{"formula": "rhombohedral Ga2Al5As2Sb5", "sg": "R3m, no. 160", "xc": "DFT-PBEsol", "remark": "doubtful: the gap is so narrow that the bands may be inverted", "hole mass (harmonic mean over directions) [m_e]": 0.122}
{"formula": "La2NiSn", "sg": "R3m", "xc": "SOGGA11", "remark": "doubtful: the cell isn't fully relaxed", "energy of formation [eV per atom]": -0.6}
{"formula": "tetragonal Pb2Fe2OS2F2", "sg": "I4/mmm, no. 139", "case": "-1% biaxial strain in the (001) plane", "xc": "DFT-r2SCAN", "remark": "doubtful: the run may have ended in a false, metastable or unconverged electronic or spin state", "lowest optical phonon at the zone centre (negative if imaginary) [cm⁻¹]": 43.11}
{"formula": "orthorhombic NiAu2CuSn2", "sg": "Immm, no. 71", "case": "+2.25% uniaxial strain along [001], other dimensions held", "xc": "r²SCAN+SOC", "density of states within about 0.2 eV of the Fermi level [states/eV per atom]": 0.415}
{"formula": "Ba3MgO", "sg": "Pm-3m", "case": "-2% biaxial strain in the (001) plane", "xc": "SOGGA", "remark": "without LO-TO splitting", "top optical phonon [cm⁻¹]": 149}
{"formula": "MgMoN2", "sg": "P63/mmc", "case": "+1% biaxial strain in the (0001) plane", "xc": "PBEsol on HSE06 bands + spin-orbit coupling", "electron mobility at 300 K (mean over directions) [cm²/(V s)]": 156.8, "electron mobility at 300 K (in the strained plane, on average) [cm²/(V s)]": 235.2, "electron mobility at 300 K (normal to the strained plane) [cm²/(V s)]": 0.042, "hole mobility at 300 K (mean over directions) [cm²/(V s)]": 491.5, "hole mobility at 300 K (in the strained plane, on average) [cm²/(V s)]": 622.8, "hole mobility at 300 K (normal to the strained plane) [cm²/(V s)]": 228.9}
{"formula": "hexagonal CaZnOS (calcium zinc oxysulfide)", "sg": "P63mc, no. 186", "case": "-0.75% uniaxial strain along [11-20]", "xc": "DFT-HSE06", "theoretical smallest direct gap [eV]": 4.051, "experimental value": "CaZnOS (P63mc): optical gap = 4.5 eV (the peak of the host exciton's band, not its onset, at 10 K, by luminescence excitation spectroscopy, on a powder)"}
{"formula": "SbOCl2Br", "sg": "C2/m", "xc": "r²SCAN-L", "mean electron mass [electron masses]": 1.24}
{"formula": "ZrZnPb2", "sg": "P4/mmm", "case": "at 1.5 GPa", "xc": "SevenNet-0 (machine-learned potential)", "lowest optical phonon at the zone centre (negative if imaginary) [cm⁻¹]": 18.67}
{"formula": "tetragonal Al5P2AsBi2", "sg": "I-4m2, no. 119", "xc": "PET-MAD-S 1.6 (machine-learned potential)", "shear modulus (Hill average) [GPa]": 34.71, "Young's modulus (Hill average) [GPa]": 87.55, "elastic constant C11 [GPa]": 109.8, "elastic constant C12 [GPa]": 27.78, "elastic constant C13 [GPa]": 45.21, "elastic constant C33 [GPa]": 93.72}
{"formula": "FrRbAg2Te2", "sg": "P-3m1", "case": "at 3 GPa", "xc": "AM05", "lowest optical phonon at the zone centre (negative if imaginary) [cm⁻¹]": 43.91}
{"formula": "trigonal Ba3Ti2SnO9", "sg": "P-3m1, no. 164", "xc": "DFT-r2SCAN", "remark": "without LO-TO splitting", "top optical phonon [cm⁻¹]": 746}
{"formula": "tetragonal Sr2CuO4", "sg": "I4/mmm, no. 139", "xc": "DFT-r2SCAN", "remark": "without LO-TO splitting", "top optical phonon [cm⁻¹]": 554}
{"formula": "Na2LaSbTe4", "sg": "P2/m", "xc": "DFT-PBEsol", "bulk modulus [GPa]": 30}
{"formula": "Ca2HgZnSe4", "sg": "R3m", "case": "on the lattice of Ca2HgZnS4", "xc": "DD-r²SCANH", "theoretical band gap [eV]": 2.2}
{"formula": "Nb2CrFe", "sg": "Fm-3m", "xc": "DFT-HSE06", "remark": "doubtful", "mean Fermi velocity [10⁵ m/s]": 5.822}